DFT results

Compound	Symmetry	Case	Functional	Remark	Volume [Å³ per atom]	measured
ZrPoTe	No. 186	-	rev-vdW-DF2	-	31.6	-
TaTi	No. 129	(100) biaxial strain, ε = -1.5%	DFT-PBEsol	-	16.9	-
Sb6TeO12	No. 148	-	MS2	-	16.4	-
Ca2Cu2AsSb	No. 187	-	PET-OMAD-S (machine-learned potential)	-	21.0	-
weberite-type La3NbO7	No. 62	(100) biaxial strain, ε = -1.2%	DFT-PBEsol	-	14.6	unstrained La3NbO7 (Pnma): volume 14.94 Å³/atom (diffraction)
MgAuSb	F-43m	+1% biaxial strain in the (001) plane	HSEsol	-	22.2	-
Mg3LuAl2N3O3	No. 12	-	SevenNet-0 (machine-learned potential)	-	10.2	-
KUCuS3	Cmcm	-	DFT-PBEsol	-	22.6	volume 23.66 Å³/atom (293 K, diffraction)
C5H16N2O10P2	No. 2	pressure: 0.5 GPa	CHGNet 0.3.0+D3(BJ) (machine-learned potential)	-	8.4	C5H16N2O10P2 (P-1) at ambient pressure: volume 8.76 Å³/atom (193 K, diffraction)
WRu2Pt	No. 38	-	DFT-r2SCAN	-	14.6	-
Sc2Rh4Cu2B	No. 139	-	r²SCAN+SOC	-	13.6	-
Sc2InO	No. 166	pressure: 4.5 GPa	PET-OMat-S (machine-learned potential)	-	16.3	-
CdMoF6	No. 148	(0001) biaxial strain, ε = -1.6%	DFT-HSE06	doubtful: it relaxed to a cell whose proportions differ from the given one's by over 8%	16.3	-
Ti4AlN3	No. 194	-	MACE-MPA-0 (machine-learned potential)	-	11.3	volume 11.33 Å³/atom (diffraction)
LaAuO2	No. 58	(010) biaxial strain, ε = +0.5%	DFT-r2SCAN	-	17.1	-
PdAu2In	No. 156	uniaxial strain ∥ [11-20]: -0.75%	DFT-r2SCAN	-	18.2	-
TaNbC2	No. 12	-	DFT-r2SCAN	-	11.2	-
CaTiN2O8	No. 12	-	MACE-MPA-0 (machine-learned potential)	-	11.2	-
Sc5Co4Cu	No. 123	-	DFT-PBEsol	-	14.9	-
α-Mg2C3	-	-	DFT-PBEsol	-	12.5	-
CdHg3Zn4Te8	No. 156	-	r²SCAN+rVV10	-	31.3	-
La2AgAs2O	No. 12	-	SevenNet-0 (machine-learned potential)	doubtful: it relaxed to a cell whose proportions differ from the given one's by over 8%	23.2	-
TaNi2P2	P-3m1	-	optPBE-vdW	-	13.9	-
TbPtC2	No. 38	-	DFT-PBEsol	-	13.6	-